DFT results

## Mo2BC (Cmcm)
PBE0 results
volume: 10 Å³/atom

## orthorhombic BiTaO<sub>4</sub>
HSE06 results
volume: 14 Å³/atom
experiment: volume = 13.72 Å³/atom (diffraction)

## BaSn5 (P6/mmm)
MS2 results
volume: 30 Å³/atom

## melilite-type Sr<sub>2</sub>CdGe<sub>2</sub>OS<sub>6</sub>
PBE results
volume: 25 Å³/atom

## Magnéli phase V<sub>5</sub>O<sub>9</sub>
PBE+D3 results
volume: 10 Å³/atom
experiment: volume = 10.00 Å³/atom (diffraction)

## tetragonal BaTiO<sub>3</sub>
HSE06 results
volume: 13 Å³/atom
experiment: volume = 12.85 Å³/atom (diffraction)

## SrZrO3 (Pnma)
HSE06 results
volume: 14 Å³/atom
experiment: volume = 13.79 Å³/atom (diffraction)

## ThRh3 (Pm-3m)
PET-OMATPES (a learned potential that was trained on r²SCAN), at its own relaxed structure and not DFT's results
volume: 17 Å³/atom
experiment: volume = 18.17 Å³/atom (diffraction)

## AlI<sub>3</sub> (P2<sub>1</sub>/c)
PBE results
volume: 55 Å³/atom
experiment: volume = 41.17 Å³/atom (diffraction)

## alpha-CoI2 (P-3m1)
PBE results
volume: 32 Å³/atom

## BaV<sub>2</sub>O<sub>5</sub>(SeO<sub>3</sub>) (Pnma)
PBE results
volume: 15 Å³/atom
experiment: volume = 14.02 Å³/atom (296 K, diffraction)

## CsCl-type LaAg
PBE results
volume: 28 Å³/atom
experiment: volume = 26.58 Å³/atom (diffraction)

## α-BeSO<sub>4</sub>
r²SCAN+D4 results
volume: 11 Å³/atom
experiment: volume = 11.59 Å³/atom (diffraction)

## vacancy-ordered double perovskite Cs<sub>2</sub>TeBr<sub>6</sub>
revTPSS results
volume: 39 Å³/atom
experiment: volume = 35.85 Å³/atom (diffraction)

## α-Bi<sub>2</sub>O<sub>3</sub> (P2<sub>1</sub>/c)
revPBE results
volume: 18 Å³/atom
experiment: volume = 16.51 Å³/atom (diffraction)

## PdCrO2 (R-3m)
BEEF-vdW results
volume: 12 Å³/atom

## LiGdF<sub>4</sub> (I4<sub>1</sub>/a)
r2SCAN results
volume: 12 Å³/atom

## Tl<sub>2</sub>TeBr<sub>6</sub> (P4/mnc)
optB88-vdW results
volume: 33 Å³/atom
experiment: volume = 33.10 Å³/atom (diffraction)

## MgCu2-type YFe<sub>2</sub>
MS2 results
volume: 16 Å³/atom

## MnPt (P4/mmm)
revPBE results
volume: 15 Å³/atom
experiment: volume = 14.66 Å³/atom (diffraction)

## Ba(IO3)2·H2O (C2/c)
RPBE results
volume: 18 Å³/atom
experiment: volume = 14.91 Å³/atom (diffraction)

## hexagonal TaB<sub>2</sub>
vdW-DF-cx results
volume: 9 Å³/atom
experiment: volume = 8.90 Å³/atom (diffraction)

## LiEuPSe<sub>4</sub> (Ama2)
RPBE results
remark: it relaxed far from the starting structure
volume: 31 Å³/atom

## K3GdF6 (P21/c)
BLYP results
volume: 20 Å³/atom

## spinel Sn<sub>3</sub>N<sub>4</sub>
r²SCAN+rVV10 results
volume: 13 Å³/atom

## ZnSb2O6 (P42/mnm)
r²SCAN0 results
volume: 11 Å³/atom
experiment: volume = 11.19 Å³/atom (diffraction)

## zinc-blende CdSe (F-43m)
vdW-DF3-opt2 results
volume: 29 Å³/atom
experiment: CdSe (P63mc): volume = 28.05 Å³/atom (diffraction)

## Ba<sub>5</sub>In<sub>4</sub>Te<sub>4</sub>S<sub>7</sub> (Imm2)
LAK results
volume: 34 Å³/atom
experiment: volume = 31.43 Å³/atom (293 K, diffraction)

## CsCl-type TlBr (Pm-3m)
rVV10 results
volume: 32 Å³/atom
experiment: volume = 31.52 Å³/atom (diffraction)

## cubic BSb
r²SCAN+D3 results
volume: 18 Å³/atom

## Sr<sub>2</sub>SnS<sub>3</sub>F<sub>2</sub> (Pnma)
optB88-vdW results
volume: 21 Å³/atom
experiment: volume = 20.79 Å³/atom (diffraction)

## AuBe5-type ZrNi5 (F-43m)
rev-vdW-DF2 results
volume: 12 Å³/atom